DFT results

When In2O3 (#62) is calculated with DFT-PBE, the heat of formation is -1.4 eV per atom. When In2O3 (Ia-3) is measured, the formation enthalpy is -221.3 kcal/mol (298 K). When MgO4SnZn2 (#111) (-0.8% uniaxial deformation along [001]) is calculated with DFT-PBE, the energy difference ΔE with respect to the unstrained lattice is 0.167 meV/atom. We ran DFT-r2SCAN on B6Th (#221) and found that its cell volume per atom is 10 Å³ per atom. In experiments on it, the volume is 9.94 Å³/atom (diffraction). When AsBrCdHg (#160) (-3.6% [0001] uniaxial strain, lateral dimensions fixed) is calculated with DFT-PBEsol, the energy difference ΔE with respect to the unstrained lattice is 6.515 meV/atom and the axial stress under uniaxial loading (tensile positive) is -1.866 GPa. We ran DFT (LDA) on CHfN4Zr4 (#44) and found that its average DOS within approximately ±0.2 eV of the Fermi level is 0.311 states/eV per atom. When CrCs2P4Zn3 (#21) is calculated with DFT-PBE, the magnetic moment per atom is 0.0 μB/atom. When ordered Zr0.5Hf0.5O2 (#115) (at p = 12 GPa) is calculated with DFT-PBE, the theoretical smallest valence-to-conduction band gap at the same k-point is 4.403 eV. When BBe2F2KO3 (#155) is calculated with DFT-PBEsol, the hole conductivity effective mass (directional harmonic mean) is 2.560 m0.